MACE-MPA-0 (machine-learned potential) predicts that hexagonal Gd2O3 in P-3m1 (+1.12% shear strain between [1-100] and [0001]) (remark: without LO-TO splitting) has a highest-frequency Γ mode without LO–TO splitting of 453 cm^-1. In the lab, unstrained Gd2O3 (Ia-3) shows a highest zone-centre phonon of 569 cm⁻¹ (powder, Raman).

r2SCAN predicts that SrVNO2 in Ima2 (on the lattice of SrNbNO2) (remark: without LO-TO splitting) has a highest-frequency Γ mode without LO–TO splitting of 933 cm^-1.